Calculated properties

Compound & Symmetry & Case & Method & Atomic volume [Å³/atom] & expt. \\
\hline
tetragonal Ga₂GeMgN₄ & I4̄2m & -0.5% axial strain in the [001] direction & PET-OMat-S (machine-learned potential) & 12 & - \\
tetragonal PtGe (platinum monogermanide) & P4/nmm & - & hybrid DFT (HSE06) & 16 & PtGe (Pnma): volume 16.14 Å³/atom (diffraction) \\
orthorhombic Co₃LaPd₂ & Cmmm & -1% axial strain in the [010] direction & MACE-MPA-0 (machine-learned potential) & 17 & - \\
Cd4HgSeTe4 & R3m & - & r²SCANh & 34 & - \\